Y$_5$Ir$_3$ (space group P6$_3$/mcm), Ni dopant on an Ir site, 1 in 12 | DFT (PBEsol) | substitutional energy 1.1 eV
Ga$_5$Al$_3$Se$_4$S$_4$ (space group P3m1), neutral vacant S site (site 2 of 4), 48-atom cell | HSE06+D3(BJ) | calculated widest gap in the density of states around E$_F$ 1.205 eV | calculated energy gap between occupied and unoccupied states 1.205 eV
Mg3ZrPt2 (space group Pmc21) | r2SCAN+D3(BJ)-ATM | DOS within ~0.4 eV of E$_F$ 0.479 states/eV per atom
m-lanthanum orthoniobate, Pd dopant on a Nb site, 1 in 4 | optB86b-vdW | M$_{tot}$ per cell 1 Bohr magnetons | highest spin moment of any atom 0.307 Bohr magnetons
orthorhombic SrCuO$_2$(100) slab, 3.6 Å film | r2SCAN+D3(BJ)-ATM | calculated bandgap energy 0.0 eV; vs expt.: SrCuO2 (Cmcm): optical gap = 1.42 eV (roughly, for light polarised along the Cu–O chains, at 300 K, by optical absorption and photoreflectance, on a single crystal)
Mg2Pd4In3 (space group P-3m1), (11-20) surface, 9.1 Å film | DFT (PBEsol) | work function φ 4.3 eV
magnesium orthogermanate (space group Fd$\bar{3}$m) | mTASK | calculated widest gap in the density of states around E$_F$ 5.451 eV | calculated energy gap between occupied and unoccupied states 5.451 eV; vs expt.: Mg2GeO4 (spinel, Fd-3m): optical gap = 5.1 eV (film, spectroscopic ellipsometry)
TaW3S3Se5 (space group Pm), neutral Se-on-S antisite (site 1 of 3), 24-atom cell | DFT (LDA) | DOS within ~0.4 eV of E$_F$ 0.286 states/eV per atom
CaPtSn (space group P31m), neutral C at an interstitial site, 27-atom cell, from the pure elements | r2SCAN+D3(BJ)-ATM+SOC | defect formation enthalpy ΔH$_f$ 2.3 eV
Ba$_3$SbO$_6$ (space group R$\bar{3}$) | WC | DOS within ~0.4 eV of E$_F$ 0.812 states/eV per atom
Ba$_3$Ti$_2$SnO$_9$ (space group Cmm2), neutral vacant O site (next to 2 Ti), 30-atom cell, from the pure elements | DFT (PBEsol) | defect formation enthalpy ΔH$_f$ 5.9 eV
ScAsTe (space group P4/nmm), P dopant on an As site, 1 in 8 | DFT (r2SCAN) | DOS within ~0.4 eV of E$_F$ 0.304 states/eV per atom
Mg$_3$Si$_2$(100) slab (space group P4$_3$2$_1$2), 10.4 Å film | HSE12s | calculated bandgap energy 0.0 eV
NiCu$_3$Al (space group R3m) | DFT (r2SCAN) | calculated bandgap energy 0.0 eV
Ga$_5$Al$_2$As$_5$Sb$_2$ (space group P1), Hg dopant on a Ga site (site 1 of 5), 1 in 10 | vdW-DF3-opt1 (remark: doubtful: it includes the strain energy of another functional's geometry) | substitutional energy 1.2 eV
InGa$_4$NAs$_4$ (space group Cm), neutral As-on-Ga antisite defect (site 4 of 4), 30-atom cell | hybrid DFT (HSE06) (remark: doubtful: the k-mesh, or the interpolation on it, may be too coarse) | M$_{tot}$ per cell 0.000 Bohr magnetons | highest spin moment of any atom 0.000 Bohr magnetons
URhIn(10$\bar{1}$0) slab (space group P$\bar{6}$2m), 18.5 Å film | DFT (PBEsol) | work function φ 3.4 eV
ordered ZrIn$_{0.5}$Al$_{0.5}$(100) slab (space group I$\bar{4}$m2), 10.4 Å film | hybrid DFT (HSE06) (remark: doubtful: it includes the strain energy of another functional's geometry) | γ$_{surf}$ 1.7 J m-2
Ba$_2$La$_2$NiTe$_2$O$_{12}$ (space group R$\bar{3}$), neutral vacant O site (next to 1 Te), 38-atom cell | DFT (r2SCAN) (remark: doubtful) | calculated widest gap in the density of states around E$_F$ 1.435 eV | calculated energy gap between occupied and unoccupied states 1.435 eV
Sc8GaB18 (space group C2/m), close pair | hybrid DFT (HSE06) | DOS within ~0.4 eV of E$_F$ 0.207 states/eV per atom
KAuBr$_3$(100) slab (space group C2/m), 21.5 Å film | hybrid DFT (HSE06) | calculated minimum direct energy gap 1.215 eV
Pd3Si (space group I-4), Ag substituting for Pd (14-fold site), 4.17% Ag | DFT (r2SCAN) | cell length a 9.815 Å | unit-cell parameter c 4.787 Å | average distance from the dopant site to its 14 nearest neighbors 2.849 Å | relative change in mean atomic volume 0.718 %
WMoS2Te2 (space group Pm), sheet, 1 layer | r2SCAN+D3(BJ) | fraction of incident light absorbed by the unsupported film at 589 nm 12.03 % | fraction of incident light absorbed by the unsupported film at 193 nm 13.99 %
NbNi$_2$Sn(110) slab (space group Fm$\bar{3}$m), 6.5 Å film | hybrid DFT (HSE06) (remark: doubtful: it includes the strain energy of another functional's geometry) | γ$_{surf}$ 1.8 J m-2
Ba$_4$Mg$_4$Pb$_3$Ge (space group I4mm) | DFT (PBEsol) | bulk modulus B$_0$ 32 GPa
HfTi$_2$ZrO$_8$ (space group I$\bar{4}$) | MACE-MPA-0 (machine-learned potential) | formation enthalpy -3.4 eV atom⁻¹
Hg3STe2 (space group Cmc21), (100) surface, 6.7 Å film | DFT (r2SCAN) | calculated bandgap energy 1.4 eV
Nb$_2$CuAl$_3$ (space group P6$_3$/mmc) | optB88-vdW | DOS within ~0.4 eV of E$_F$ 0.375 states/eV per atom
titanium trisulphide (space group P2$_1$/m), La dopant on a Ti site, 1 in 8 | HSE06+D3(BJ) | substitutional energy 0.1 eV
PtInF$_6$ (space group C2/m), nanosheet, 2 layers | r2SCAN+rVV10 | work function φ 6.4 eV
Ba2ScPbO6 (space group Fm-3m), neutral H interstitial, 40-atom cell, from the pure elements | DFT (PBEsol) (remark: doubtful: the cell isn't fully relaxed) | defect formation enthalpy ΔH$_f$ -2.1 eV
RhCoP(100) slab (space group P4/nmm), 19.2 Å film | SevenNet-l3i5 (machine-learned potential) | γ$_{surf}$ 1.8 J m-2